With vdW-DF2, we obtain for pyrite-type NiSe2 (space group Pa-3, cubic) a unit-cell edge length a of 6.254 Å. In experiments on it, a = 5.96 Å (pyrite).

With TASK, we obtain for MgO (on the r2SCAN structure) a theoretical band gap of 7.4 eV. As measured, MgO (Fm-3m) has a band gap of 7.8 eV.